| crystal | space group | system | method | remark | result | observed |
|---|---|---|---|---|---|---|
| GeCl₃F₃Si | C2/m | - | DFT (LDA) | - | computed smallest direct gap 4.696 eV | - |
| YPd₄Cu₂In | R-3m | - | DFT-HSE06 | doubtful: it includes the strain energy of another functional's geometry | energy of formation -0.65 eV/atom | - |
| KLa₂MnO₅ | Immm | spins parallel | AM05 | - | density of states within about 0.4 eV of the Fermi level 0.191 states/eV per atom; spin polarisation near the Fermi level 85.80 %; largest spin moment on one atom 3.601 μB | - |
| rhombohedral double perovskite Ba₂BiTaO₆ | - | +1.2% shear strain between [1-100] and [0001] | DFT-HSE06 | - | mean distance to the nearest neighbour 2.167 Å; shortest distance from Ba to its first shell of neighbours 2.690 Å; longest distance from Ba to its first shell of neighbours 2.771 Å | - |
| Mg₃TeSe₂ | Immm | +1% biaxial strain in the (010) plane | OFR2 | - | mean electron mass 0.27 m_e | - |
| Y₈CoAg₂ | C2/m | +1.5% uniaxial strain along [001], other dimensions held | MACE-MPA-0 (machine-learned potential) | - | energy relative to the unstrained cell 1.433 meV/atom; uniaxial stress, positive in tension 1.116 GPa | - |
| Sr4CuAg3Zn2 | Cm | +1% biaxial strain in the (001) plane | DFT-HSE06 | - | computed band gap 0.00 eV | - |
| InGaS₃ | Cmc2₁ | +1% uniaxial strain along [001] | rev-vdW-DF2 | - | computed smallest direct gap 1.580 eV | unstrained InGaS3 (P61): band gap = 2.73 eV (imaging spectroscopic ellipsometry) |
| BaGe₃Te₄ | Pm | - | PET-OMat-S (machine-learned potential) | - | bulk modulus 28 GPa | - |
| GeTiO3 | P4mm | at 8 GPa | DFT-PBEsol | doubtful | mean electron mass 0.95 m_e | - |
| InSeBr | P3m1 | - | r2SCAN+D3(BJ) | doubtful | mean electron mass 0.21 m_e | - |
| SrPdCu4 | P-6m2 | -0.75% biaxial strain in the (0001) plane | DFT-r2SCAN | - | lattice constant a 5.195 Å; lattice constant c 4.137 Å; density 7.696 g/cm³; mean distance to the nearest neighbour 2.616 Å; shortest distance from Pd to its first shell of neighbours 2.579 Å; longest distance from Pd to its first shell of neighbours 2.579 Å | - |
| Ru₄IrCo | P3m1 | -0.8% uniaxial strain along [11-20] | DFT-PBEsol | - | lattice constant a 2.678 Å; lattice constant c 12.58 Å; density 14.00 g/cm³; mean distance to the nearest neighbour 2.576 Å; shortest distance from Co to its first shell of neighbours 2.521 Å; longest distance from Co to its first shell of neighbours 2.678 Å | - |
| Ti₂MnAu₉ | P4/mmm | - | PET-OMat-S (machine-learned potential) | - | lowest optical phonon at the zone centre (negative if imaginary) 18.80 cm⁻¹ | - |
| TaRu | P4/mmm | at 4 GPa | DFT-HSE06 | - | density of states within about 0.2 eV of the Fermi level 0.643 states/eV per atom; mean Fermi velocity 7.837 10⁵ m/s | - |
| Mo3Se4Te2 | P3m1 | - | HSE06+D3 | - | computed band gap 0.91 eV | - |
| bismuth oxytelluride | I4/mmm | +0.8% biaxial strain in the (100) plane | DFT (LDA) | - | density of states within about 0.2 eV of the Fermi level 0.069 states/eV per atom | - |
| scheelite scandium vanadate | - | -2.4% uniaxial strain along [110], other dimensions held | PET-OMat-S (machine-learned potential) | - | energy relative to the unstrained cell 4.520 meV/atom; uniaxial stress, positive in tension -5.583 GPa | - |
| LaTlSeTe | R3m | - | AM05 | - | elastic Debye temperature 171.9 K | - |
| Fe5Sn | P4/mmm | - | MS1 | - | density of states within about 0.2 eV of the Fermi level 0.537 states/eV per atom; spin polarisation near the Fermi level -26.44 %; largest spin moment on one atom 2.741 μB | - |
| PdNi₂Si₂ | I4/mmm | - | DFT-PBEsol | - | energy of formation -0.36 eV/atom | - |
| Li3PSe4 | Pmn21 | -2.4% biaxial strain in the (010) plane | PET-MAD-S 1.6+D3(BJ) (machine-learned potential) | - | energy relative to the unstrained cell 3.453 meV/atom; mean in-plane stress, positive in tension -1.030 GPa | - |
| HfZr₂CoNi₂Al₃ | Amm2 | -2% biaxial strain in the (001) plane | SOGGA | - | computed band gap 0.00 eV | - |
| CdZn3S3Se | Cm | - | GW (G0W0@HSE06) | - | computed smallest direct gap 3.123 eV | - |
| CaZn₃In | I4mm | - | MACE-MPA-0 (machine-learned potential) | - | volume 21.4 Å³/atom | - |
| MnIrCoSn | F-43m | - | DFT-PBEsol | - | volume 14.2 Å³/atom | - |
| RaSrSTe | R3m | - | PET-MAD-S 1.6 (machine-learned potential) | - | volume 36.5 Å³/atom | - |
| cubic potassium manganese chloride | - | - | SCAN+rVV10 | - | net moment 0.00 μB/atom | - |
| Hf₁₀Ga₆N | P-31m | +2.25% shear strain between [11-20] and [1-100] | DFT-r2SCAN | - | density of states within about 0.4 eV of the Fermi level 0.604 states/eV per atom; energy relative to the unstrained cell 2.099 meV/atom; shear stress 1.749 GPa | - |
| tellurium tetraiodide | I4₁/amd | +2.25% uniaxial strain along [001], other dimensions held | PET-MAD-S 1.6+D3(BJ) (machine-learned potential) | - | energy relative to the unstrained cell 1.171 meV/atom; uniaxial stress, positive in tension 0.374 GPa | - |
| C₇H₃AtN₄ | P2₁ | at 1.5 GPa | HSE06+BSE | - | binding energy of the lowest direct exciton 0.680 eV | - |
| FePdMg₂N | P4/mmm | - | DFT-PBEsol | - | volume 13.0 Å³/atom | - |